Computed values

r2SCAN+rVV10 predicts that Fe₃Al₂Pb (space group P6̄m2) has a magnetization M of 1.0 μB per atom.

DFT (PBEsol) predicts that Rb₂Fe₃IrAs₄ (space group C222) (remark: doubtful) has a magnetization M of 0.0 μB per atom.

HSE06 hybrid DFT predicts that MnTe (space group Cmc21) (+2.4% uniaxial strain along [100]) has a magnetization M of 0.0 μB per atom.

r2SCAN meta-GGA gives MnCo (space group Pmma) a magnetization M of 0.7 μB per atom.

OFR2 gives AgCr₄NiS₈ (space group F4̄3m) (remark: doubtful) a magnetization M of 0.7 μB per atom.

HSE06 hybrid DFT gives Mn₂OsC₆As₆ (space group P3̄1m) a magnetization M of 0.7 μB per atom.

HSE06 hybrid DFT predicts that BaCoNiP₂ (space group I4̄m2) has a magnetization M of 0.4 μB per atom.

r2SCAN meta-GGA predicts that MgFeNi₂C (space group P4/mmm) (-1.5% axial strain in the [100] direction) has a magnetization M of 0.4 μB per atom.

MGGAC predicts that Fr₂MnCl₆ (space group Fm3̄m) has a magnetization M of 0.3 μB per atom.

r2SCAN+rVV10 predicts that CrTiSi3C5 (space group P3m1) (+1% biaxial strain in the (0001) plane, other dimensions held) has a magnetization M of 0.2 μB per atom.

DFT (PBEsol) gives MnHgSe2 (space group R-3m) a magnetization M of 0.7 μB per atom.

Measurements on unstrained CrSiTe3 (R-3) find a saturation moment per atom of 0.572 μB (single crystal, 2 K, SQUID magnetometry). r2SCAN+rVV10 gives CrSiTe₃ (space group R3̄) (+2.4% uniaxial deformation along [11̄00], cell otherwise fixed) a magnetization M of 0.6 μB per atom.

rVV10 gives Ca₂HfVSb₄ (space group P2/m) a magnetization M of 0.2 μB per atom.

r2SCAN meta-GGA gives Nb₂VAu₉ (space group P3̄m1) a magnetization M of 0.7 μB per atom.

DFT (PBEsol) predicts that CMn₂ (space group P3̄m1) has a magnetization M of 1.2 μB per atom.

r2SCAN meta-GGA gives BaRuPb₂O₆ (space group R3̄) (keeping the CaRuPb₂O₆ lattice) a magnetization M of 0.2 μB per atom.

As measured, unstrained MnNi3 (Cu3Au(L1_2) type, ordered, Pm-3m) has a saturation moment per atom of 1.1 μB (extrapolated to 0 K, highest reported value). r2SCAN meta-GGA predicts that Cu3Au-type MnNi₃ ((001) in-plane biaxial strain of +1.6%) has a magnetization M of 1.4 μB per atom.

Experiment gives unstrained Fe3Si (D0_3, Fm-3m) a saturation moment per atom of 1.27 μB (6.5 K, bulk, prepared at 800 C). DFT (PBEsol) gives gupeiite (Fe₃Si) (-1.2% axial strain in the [110] direction) a magnetization M of 1.2 μB per atom.

DFT (PBEsol) gives FeCo₂PdN (space group P4/mmm) (+1.12% shear, axes [110] and [001]) a magnetization M of 1.2 μB per atom.

r2SCAN meta-GGA gives GeCu2O4 (space group Fddd) a magnetization M of 0.0 μB per atom.

In experiments on unstrained FeV (Pm-3m), the saturation moment per atom is 0.41 μB (saturation magnetisation). HLE17 gives FeV (space group Pm3̄m) ((001) in-plane biaxial strain of -3%) (remark: doubtful) a magnetization M of 0.0 μB per atom.

PBEsol+SOC predicts that YbCo2 (space group Fd-3m) (+3% biaxial strain in the (001) plane) (remark: 4f moments left out) has a magnetization M of 0.8 μB per atom.

r2SCAN meta-GGA predicts that BaErB₂O₆ (space group R3̄) has a magnetization M of 0.4 μB per atom.

r2SCAN meta-GGA predicts that Sc₃Mn₂Zn (space group P4/mmm) has a magnetization M of 1.1 μB per atom.

As measured, unstrained MnCo2Sn (Fm-3m) has a saturation moment per atom of 1.27 μB. HSE06 hybrid DFT gives MnCo2Sn (space group Fm-3m) (-1.5% uniaxial strain along [110]) a magnetization M of 1.9 μB per atom.

DFT-LDA predicts that Co₇Al (space group Fm3̄m) (+1.5% axial strain in the [001] direction) has a magnetization M of 1.1 μB per atom.

DFT-LDA predicts that MnPd₂In (space group Fm3̄m) (under an applied pressure of 5 GPa) has a magnetization M of 1.0 μB per atom.

DFT (PBEsol) gives RuCo₂Ag (space group P3m1) (under an applied pressure of 6 GPa) a magnetization M of 0.7 μB per atom.

BEEF-vdW predicts that SrRuTeO₆ (space group P312) (-0.8% axial strain in the [0001] direction) has a magnetization M of 0.2 μB per atom.

r2SCAN+rVV10 predicts that TaTiFe4 (space group F-43m) (on the lattice of HfTiFe4) (remark: doubtful) has a magnetization M of 1.2 μB per atom.

TM predicts that Co₂Si (space group Fm3̄m) has a magnetization M of 0.1 μB per atom.

MVS predicts that Co₂Pt₈ZnCd (space group I4/mmm) has a magnetization M of 0.5 μB per atom.